Computed values

Co1 Cu1 in Cmmm was studied in PW91, where its magnetic moment per atom equals 0.79 μB/atom. Within GFN1-xTB (tight binding), GaAl4P4As in R3m is found to have a lowest zone-center optical phonon frequency (negative if imaginary) of 48.90 1/cm. Within GGA-PBE, TaNb3Sb4 in C2 (remark: doubtful: it includes the strain energy of another functional's geometry) is found to have an enthalpy of formation of -0.06 eV per atom. Bi2 Co1 Cr1 O6 in P4mm was studied in GGA-PBEsol, where its electronic density of states near the Fermi level (within about 0.2 eV) equals 0.348 states/eV per atom, its near-E$_F$ spin polarization equals 78.01 % and its largest local spin magnetic moment μ$_{spin}$ equals 2.506 μB. Cd1 S1 Se1 Zn1 in R3m was studied in PET-OMat-S+D3(BJ) (machine-learned potential), where its V/N equals 23.9 Å³ per atom. CaSnPbCl6 in P312 (+2.4% biaxial strain in the (0001) plane) was studied in revTPSS, where its CBM effective mass equals 0.72 mₑ. Within HSE06@PBE, SnMgSTe in R3m (-1% biaxial strain in the (0001) plane) is found to have a calculated E$_g$ (direct) of 1.327 eV. Fe2 Pd1 Ru1 in P4/mmm was studied in r²SCAN (remark: doubtful), where its magnetic moment per atom equals 0.00 μB/atom. Within GGA-PBEsol, Ni1 Sn1 in Pnma is found to have an electronic density of states near the Fermi level (within about 0.2 eV) of 0.287 states/eV per atom. Within GFN1-xTB (tight binding), Al4 As1 P3 in Cm (biaxially strained by +1.2% in the (001) plane) is found to have a V/N of 21.7 Å³ per atom. Cu2 Mg1 Se2 in P$\bar{4}$m2 (under uniaxial strain of +1% in the [100] direction) was studied in PBE+D3(BJ), where its strain energy equals 0.496 meV/atom and its uniaxial stress σ (positive in tension) equals 0.795 GPa. Bi2 Se1 in P$\bar{3}$m1 (ε$_{biax}$ = +2.4% in the (10$\bar{1}$0) plane, all other strains zero) was studied in PW91 (remark: doubtful), where its electronic density of states near the Fermi level (within about 0.4 eV) equals 0.449 states/eV per atom. Within GGA-PBEsol, Al1 In2 N6 Sc3 in P31m is found to have a hole eff. mass (directional harmonic avg.) of 1.448 mₑ. rock-salt germanium carbide (biaxially strained by -1.5% in the (001) plane) was studied in GFN1-xTB (tight binding), where its electronic density of states near the Fermi level (within about 0.2 eV) equals 0.466 states/eV per atom, its mean magnitude of the group velocity on the Fermi surface equals 5.360 10⁵ m/s, its strain energy equals 4.571 meV/atom and its average in-plane stress (σ$_{xx}$ + σ$_{yy}$)/2 (tensile > 0) equals -5.268 GPa. When Bi2O2Se (I4/mmm) is measured, the formation enthalpy is -437.7 kJ/mol (298 K, temperature dependence of measured decomposition pressure). Bi$_2$O$_2$Se (bismuth oxyselenide) in R3m was studied in rev-vdW-DF2, where its enthalpy of formation equals -0.85 eV per atom. Within GGA-PBEsol, Cu2 In1 O4 Sc1 in P2/m (under uniaxial strain of -1.5% in the [100] direction) is found to have a longest O bond length in the first coordination shell of 1.825 Å and a ⟨ε$_⊥$⟩ of 0.378 %. When HgSe (F-43m) is measured, the volume is 28.15 Å³/atom (diffraction). tiemannite (mercuric selenide) was studied in PET-MAD-S 1.6 (machine-learned potential), where its V/N equals 29.8 Å³ per atom. Within PBE+U, Fe1 K2 O7 P2 in P$\bar{4}$2$_1$m is found to have a magnetic moment per atom of 0.00 μB/atom. Within GGA-PBE, BaSrTi2O6 in Fm-3m (+3% biaxial strain in the (111) plane) is found to have a V/N of 13.3 Å³ per atom. Cu1 W3 in Cmmm (at a pressure of 4.5 GPa) was studied in PET-OMat-S (machine-learned potential), where its V/N equals 15.0 Å³ per atom. A sheet of S2 Se2 Sn1 W1 was studied in r²SCAN, where its electronic density of states near the Fermi level (within about 0.2 eV) equals 0.281 states/eV per atom. Within r²SCAN, Fe2IrAl in P4/mmm is found to have a magnetic moment per atom of 1.20 μB/atom. Na2Sb2TeSe3 in Pm (-2% biaxial strain in the (001) plane) was studied in GGA-PBEsol, where its V/N equals 26.1 Å³ per atom. InGaAs2 in R-3m (on the lattice of InGaSb2) was studied in RPBE, where its electronic density of states near the Fermi level (within about 0.2 eV) equals 0.725 states/eV per atom.